With DFT-r2SCAN, we obtain for cubic La-Ag-In compound LaAg₄In (F4̄3m) a unit-cell parameter a of 7.976 angstrom, a ρ of 8.969 g/cm^3, an average nearest-neighbor distance of 2.976 angstrom and an average distance from Ag to its 6 nearest neighbors of 2.820 angstrom.
Calculations on Ba4SeTe3 (Cmmm) (+1.6% biaxial strain in the (001) plane) with DFT-r2SCAN yield a unit-cell parameter a of 10.01 angstrom, a b of 14.15 angstrom, a c of 4.864 angstrom, a ρ of 4.875 g/cm^3, an average nearest-neighbor distance of 3.468 angstrom and a shortest Te–X distance (X in the first shell) of 3.490 angstrom.
With HSE06+D3, we obtain for triclinic ordered BeBr₁.₅Cl₀.₅ (P1) a unit-cell parameter a of 5.445 angstrom, a b of 5.656 angstrom, a c of 6.640 angstrom, a ρ of 2.954 g/cm^3, an average nearest-neighbor distance of 2.101 angstrom and an average distance from Cl to its 2 nearest neighbors of 2.019 angstrom.
Calculations on trigonal ordered AlAs₀.₅Sb₀.₅ (P3m1) with DFT-r2SCAN yield a unit-cell parameter a of 4.180 angstrom, a c of 6.902 angstrom, a ρ of 3.985 g/cm^3, an average nearest-neighbor distance of 2.522 angstrom, a shortest Al–X distance (X in the first shell) of 2.473 angstrom and a maximum first-shell bond length around aluminum of 2.674 angstrom.
With DFT-r2SCAN, we obtain for wurtzite-derived Zn₂PN₃ a unit-cell parameter a of 9.329 angstrom, a b of 5.448 angstrom, a c of 4.931 angstrom, a ρ of 5.400 g/cm^3, an average nearest-neighbor distance of 1.756 angstrom and a shortest N–X distance (X in the first shell) of 1.613 angstrom. When it is measured, a = 9.378, b = 5.477, c = 4.924 Å (powder X-ray diffraction, on the paper's own axes).
Calculations on tetragonal Ag₂InBS₄ (I4̄) (biaxial ε_∥ = +2%, (001) plane) with DFT-r2SCAN yield a unit-cell parameter a of 5.773 angstrom, a c of 9.810 angstrom, a ρ of 4.771 g/cm^3, an average nearest-neighbor distance of 2.175 angstrom, a shortest S–X distance (X in the first shell) of 1.944 angstrom and a maximum first-shell bond length around sulfur of 1.944 angstrom.
Calculations on monoclinic SnPbCd₂SeTe₃ (Pm) with DFT-HSE06 yield a unit-cell parameter a of 7.692 angstrom, a b of 4.435 angstrom, a c of 8.452 angstrom, a ρ of 6.108 g/cm^3, an average nearest-neighbor distance of 2.831 angstrom and an angle β between the conventional lattice vectors a and c of 107.3 °.
Calculations on orthorhombic ordered Cd₀.₂₅Zn₀.₇₅Se₀.₇₅Te₀.₂₅ (Pmm2) (uniaxially strained by -1.2% along [010]) with DFT-HSE06 yield a unit-cell parameter a of 4.183 angstrom, a b of 4.134 angstrom, a c of 11.96 angstrom, a ρ of 5.404 g/cm^3, an average nearest-neighbor distance of 2.526 angstrom and a shortest Cd–X distance (X in the first shell) of 2.643 angstrom.